{"compound": "Ag2AlGaS4", "space_group": "I-4", "method": "r²SCAN", "me* [m_e]": 0.22}
{"compound": "21R-SiC", "space_group": "R3m", "system": "-1% uniaxial strain along [1-100]", "measured": "unstrained SiC (P3m1): volume 10.34 Å³/atom (diffraction)", "method": "EDIP (force field)", "average volume per atom [A^3/atom]": 10}
{"compound": "NaCl-type strontium telluride", "system": "-1% uniaxial strain along [111]", "method": "r²SCAN", "strain energy Es [meV atom⁻¹]": 0.675, "σ (uniaxial, tension positive) [GPa]": -0.418}
{"compound": "BaPb2P2", "space_group": "P-3m1", "method": "PET-OMat-S (machine-learned potential)", "formation enthalpy [eV/atom]": -0.5}
{"compound": "Mn6Cu2CO", "space_group": "P4/mmm", "method": "MACE-MPA-0 (machine-learned potential)", "remark": "without LO-TO splitting", "highest-frequency Γ mode without LO–TO splitting [cm-1]": 582}
{"compound": "tin disulfide (SnS2)", "system": "sheet, +1.5% biaxial strain in its plane", "method": "r²SCAN", "me* [m_e]": 0.39}
{"compound": "PtSSe", "space_group": "Cm", "system": "Cm order", "method": "PBE+D3(BJ)", "average volume per atom [A^3/atom]": 19}
{"compound": "ordered LiCl0.75Br0.25", "space_group": "R-3m", "method": "HSE06", "computed minimum direct band gap [eV]": 6.297}
{"compound": "ordered Sc0.5In0.5N", "space_group": "P3m1", "method": "PBEsol", "remark": "doubtful", "hole eff. mass (directional harmonic avg.) [m_e]": 0.587}
{"compound": "WMoTe4", "space_group": "Pm", "system": "+1% biaxial strain in the (001) plane", "method": "PBE+D3(BJ)", "density of states N(E) averaged over approximately EF ± 0.4 eV [states/eV per atom]": 0.341, "strain energy Es [meV atom⁻¹]": 2.308, "mean in-plane stress σ∥ (positive = tensile) [GPa]": 1.600}
{"compound": "TiNbN2", "space_group": "P-6m2", "method": "LDA", "density of states N(E) averaged over approximately EF ± 0.2 eV [states/eV per atom]": 0.605, "average electron speed at the Fermi level [10⁵ m/s]": 2.452}
{"compound": "NaMn2InTe4", "space_group": "I-42m", "system": "+3% uniaxial strain along [110]", "method": "PBE", "me* [m_e]": 0.94}